tetragonal Pt4Pd6LiAu in #139; r²SCAN; volume per atom 15 Å3/atom
cubic InGa3N4 in #215, under uniaxial strain of +1% in the [110] direction; GFN1-xTB (tight binding); volume per atom 14 Å3/atom
L21 TiCu2Al; PBEsol+SOC; volume per atom 13 Å3/atom; vs observed: volume = 13.66 Å³/atom (diffraction)
orthorhombic TaW3 in #71, under biaxial strain of -1% in the (001) plane; PET-OMAD-S (machine-learned potential); volume per atom 16 Å3/atom
BeCdSnSiP4 in I-4; GGA-PBEsol; volume per atom 20 Å3/atom
tetragonal BaO2 in #139; WC; volume per atom 16 Å3/atom; vs observed: volume = 16.52 Å³/atom (diffraction)
hexagonal CsCdP in #194; r²SCAN; volume per atom 33 Å3/atom
monoclinic Ca2Au2Ag2Si3Ge in #5; r²SCAN; volume per atom 19 Å3/atom
monoclinic La2AgAuO6 in #6; MACE-MPA-0 (machine-learned potential); volume per atom 15 Å3/atom
orthorhombic LaSeO in #64; HSE; volume per atom 21 Å3/atom
MgPb2S3 in P3m1; CAM-B3LYP; volume per atom 31 Å3/atom
tetragonal CaHgF4 in #123; r²SCAN; volume per atom 14 Å3/atom